Computed values

Calculations on the barium zinc fluoride BaZn2F6 in P-3m1 with rev-vdW-DF2 yield a computed VBM–CBM gap of 3.72 eV.
Calculations on the potassium bismuth tin oxide KBiSn2O6 in Amm2 ([010] axis strained uniaxially by -1%) with PBE yield a first-shell K bond distance (max.) of 3.609 Å and a mean strain normal to the load axis of 0.268 %.
Calculations on baddeleyite TiO2 (ε_biax = -0.5% in the (010) plane) with PBEsol yield a length of lattice vector a of 4.763 Å, a length of lattice vector b of 4.890 Å, a lattice constant c of 4.980 Å, a crystallographic density Dx of 4.645 g/cm³, an avg. NN distance rNN of 1.921 Å and a minimum distance from Ti to its nearest neighbors of 1.880 Å. In the lab, unstrained TiO2 (akaogiite, P21/c) shows a density of 4.72 g/cm³.
Calculations on Sn4C3Ge in P3m1 (at 8 gigapascals) with SCAN yield a mean density of states in a window of roughly ±0.2 eV centred on EF of 0.223 states/eV per atom.
Calculations on IrNi3Sn4 in R3m with PBE yield a computed VBM–CBM gap of 0.00 eV.
With SCAN, we obtain for the tantalum titanium silicide TaTiSi2 in P21/m a mean density of states in a window of roughly ±0.2 eV centred on EF of 0.501 states/eV per atom.
With r2SCAN, we obtain for the Ru-Rh compound Ru9Rh in P-6m2 (ε_biax = -2% in the (0001) plane) an out-of-plane strain ε⊥ for the (0001) orientation of 1.120 %.
With SCAN, we obtain for ordered Ge0.25Si0.75O2 in Pmmm ([001] axis strained uniaxially by -0.5%) an electron effective mass m* of 0.44 m_e.
Calculations on the Th-Al compound ThAl2 in P6/mmm ([0001] axis strained uniaxially by +1.2%) with MACE-MPA-0 (machine-learned potential) yield an atomic volume of 23.4 Å^3/atom. In the lab, unstrained ThAl2 (P6/mmm) shows a volume of 23.13 Å³/atom (diffraction).
With Stillinger-Weber (force field), we obtain for a free-standing 2D crystal of WSeTe (uniaxial strain εyy = +1%, y in-plane and ⊥ shortest lattice vector) a strain energy per atom of 1.079 meV atom⁻¹ and a uniaxial stress (tension positive) of 1.020 N/m.
With PBEsol, we obtain for NaBaZrBiO6 in F-43m (ε_biax = -0.5% in the (001) plane) a strain energy per atom of 0.902 meV atom⁻¹ and an average in-plane stress (tensile positive) of -1.735 GPa.
With AM05, we obtain for L12 Ni3Ge (at 4 gigapascals) a ⟨vF⟩ of 1.636 10⁵ m/s.